formula, symmetry, system, method, remark, result, experimental value
In₂Al, "P4/nmm, no. 129", -, r2SCAN, -, density 6.15 g/cm³; cohesive energy 2.77 eV/atom; states at Fermi level 0.43 per eV per atom, -
BaCoPtO₄, "Pmmn, no. 59", -, r²SCAN+U, -, density 7.43 g/cm³; energy above competing phases 68 meV/atom, -
Sr₂PtHg, "Amm2, no. 38", -, r²SCAN+rVV10, -, calculated band gap 0.0 eV, -
AgZnBSe3, I-42d, -, r²SCAN+rVV10, -, net moment 0.0 μB per atom, -
MgCu2-type YNi₂, -, compare: elements, LDA, -, calculated band gap in LDA 0.00 eV, -
L12 Mn3Ir, Pm-3m, (111) surface, r2SCAN, -, surface energy 1.9 J/m², -
V2B2O5, P21/c, -, r²SCAN+U, -, volume 10 Å³ per atom, -
bilayer calcium ruthenate (Ca₃Ru₂O₇), "Cmc2₁, no. 36", -, r2SCAN, the magnetic order is undecided, largest atomic moment 1.13 μB; magnetisation 0.32 T; size of the spin polarisation at Fermi level 100 %; lead of parallel spins over the best other order 0.0 meV per magnetic atom, "ordered moment = 1.95 μB (orthorhombic bilayer Ruddlesden-Popper, single crystal, for Ru, vibrating sample magnetometry)"
Nb₂Rh₂B₃, "Pca2₁, no. 29", -, r2SCAN, -, volume 11 Å³ per atom, -
MgZnTc2O6, R3, -, HSE06, -, calculated band gap 2.8 eV, -
YMo4N5, Pmc21, -, r2SCAN, -, energy of formation -0.9 eV per atom, -
Rb₃YNb₂O₈, "P-3m1, no. 164", -, G0W0@r²SCAN, -, "calculated excess of the least direct gap over the band gap by G0W0, before the exciton 0.08 eV", -
La₄NiSb₅, "P1, no. 1", -, r²SCAN+rVV10, -, density 6.13 g/cm³; energy above competing phases 300 meV/atom; cohesive energy 4.55 eV/atom; states at Fermi level 0.16 per eV per atom, -
BaIn2Ge6As2, R-3m, -, r2SCAN, -, density 5.50 g/cm³; energy above competing phases 36 meV/atom; cohesive energy 3.59 eV/atom; states at Fermi level 0.01 per eV per atom, -
Li₂Mg₄BiSbTe₂, "Cm, no. 8", -, r²SCAN+rVV10, -, net moment 0.0 μB per atom, -
TiTa2AgZnSn2Ge, C2, -, r2SCAN, the magnetic order is undecided, largest atomic moment 0.49 μB; magnetisation 0.00 T; size of the spin polarisation at Fermi level 0.00 %; lead of parallel spins over the best other order -2 meV per magnetic atom, -
scheelite-type hafnium germanate, -, -, HSE06, -, calculated least direct gap 6.36 eV, -
NaCa6Ni3O12, C2, -, r²SCANh, the magnetic order is undecided, net moment 0.0 μB per atom, -
SrCr₂As₂, "P-3m1, no. 164", -, r2SCAN, -, density 4.92 g/cm³; cohesive energy 3.58 eV/atom; states at Fermi level 0.312 per eV per atom, -
arsenic tritelluride (As₂Te₃), "P2₁/m, no. 11", treated as non-magnetic, r²SCAN+rVV10, -, density 6.21 g/cm³; cohesive energy 2.72 eV/atom, "As2Te3 (C2/m): cohesive energy = 2.64 eV per atom (heats of formation); As2Te3 (monoclinic, C2/m): density = 6 g/cm³ (single crystal, 293 K)"
Al₂MoTe₄, "C2/m, no. 12", -, r²SCAN+rVV10, -, density 4.75 g/cm³; energy above competing phases 61 meV/atom; cohesive energy 3.75 eV/atom; states at Fermi level 0.22 per eV per atom, -
AuZn (111), "P2₁3, no. 198", -, r2SCAN, -, surface energy 1.1 J/m², -
LiFeGe, F-43m, -, r2SCAN, -, energy of formation 0.1 eV per atom, -
LiMnOs₃, "P-1, no. 2", -, r2SCAN, -, volume 15 Å³ per atom, -
Co₃CuSb₁₂, "R-3, no. 148", -, r2SCAN, -, net moment 0.0 μB per atom, -
MnV₂F₆, "P4₂/mnm, no. 136", -, r²SCAN+U, -, net moment 0.1 μB per atom, -
LaHfSbO₅, "C2/m, no. 12", -, r²SCAN+rVV10, -, density 7.53 g/cm³; energy above competing phases 141 meV/atom; cohesive energy 6.50 eV/atom, -
Ti2VMoTe5, P-1, -, r²SCAN+rVV10, -, volume 25 Å³ per atom, -
Nb₃C, "P2₁/m, no. 11", -, r2SCAN, -, density 7.99 g/cm³; energy above competing phases 26 meV/atom; cohesive energy 7.15 eV/atom; states at Fermi level 0.51 per eV per atom, -
FeNiIr2, I-4m2, (112) surface, r2SCAN, -, work function 5.2 eV, -
Ag₄P₃, "P6/mmm, no. 191", -, r²SCAN+rVV10, -, volume 21 Å³ per atom, -
HgSc₅Cr₅F₃₀, "P1, no. 1", -, r²SCAN+U, -, bulk modulus 25 GPa, -